First-principles data

Experiment gives CeNbO4 (C2/c) a band gap of 3.25 eV (monoclinic fergusonite, powder, 300 K, diffuse reflectance). When CeNbO4 (space group C2/c) is calculated with HSE06, the computed least direct gap is 2.97 eV.
When cubic perovskite Cl3PbRb (space group Pm-3m) is calculated with r2SCAN+rVV10, the volume is 35.4 Å³ per atom.
We ran r²SCAN on orthorhombic CuRhSe4Sn (space group Imma) and found that its gap slope with pressure is 0.7 meV/GPa, its computed gap slope with log volume is -0.06 eV, its computed least direct gap slope with log volume is -0.63 eV and its hydrostatic bulk modulus is 79.3 GPa.
We ran r2SCAN+rVV10 on orthorhombic AuCeSe3Tl (space group Cmcm) and found that its computed least direct gap is 0.58 eV and its computed band gap with spin-orbit coupling is 0.44 eV.
We ran r²SCAN on Nb5Mo4Cu (space group P4/mmm) and found that its electrons per atom (filled shells, Nb 4d) is 4.2, its band centre from the Fermi level (filled shells, Nb 4d) is -2.16 eV, its electrons per atom (filled shells, Mo 4d) is 5.3, its band centre from the Fermi level (filled shells, Mo 4d) is -2.05 eV, its electrons per atom (filled shells, Cu 3d) is 9.6 and its band centre from the Fermi level (filled shells, Cu 3d) is -3.42 eV.
When orthorhombic B4Mn2Ti (space group Immm) is calculated with r²SCAN, the formation energy is -0.71 eV per atom.
When Hf3Ti (space group P63/mmc) is calculated with r²SCAN, the reflectance (450 nm) is 55 %, the reflectance (550 nm) is 59 %, the reflectance (633 nm) is 56 % and the reflectance (650 nm) is 56 %.
When monoclinic AgFeLaMgO6 (space group Pc) is calculated with r2SCAN+U, the magnetic moment is 0.00 μB per atom.